DFT results

Mn2CoGa in P4mm, on the lattice of Mn2CoAl | DFT-PBEsol (remark: doubtful) | net magnetic moment 0.55 μB/atom; vs measured: unstrained Mn2CoGa (F-43m): saturation moment per atom 0.5125 μB (polycrystal, 5 K, SQUID VSM magnetisation)
TaN in Pm-3m | DFT-r2SCAN | volume 12.6 Å³/atom; vs measured: TaN (P6/mmm): volume 11.28 Å³/atom (diffraction)
KCuH2 in C2/m, +2% uniaxial strain along [001] | DFT-PBEsol | longest distance from H to its first shell of neighbours 1.699 Å | mean transverse strain -0.218 %
InGaAs₂O₈ in No. 5 | DFT-PBEsol | formation energy -1.44 eV/atom
TlKF2 in R-3m | DFT-HSE06 | volume 21.0 Å³/atom
Rb₃KH₄ in No. 221 | MS1 | mean electron effective mass 0.54 m_e
In₃Sb₂ in No. 164 | DFT-HSE06 | formation energy -0.03 eV/atom
Sr₃Al₂As₄ in No. 15, +0.75% isotropic strain within the (100) plane | DFT-PBEsol (remark: without LO-TO splitting) | highest zone-center phonon frequency 340 cm-1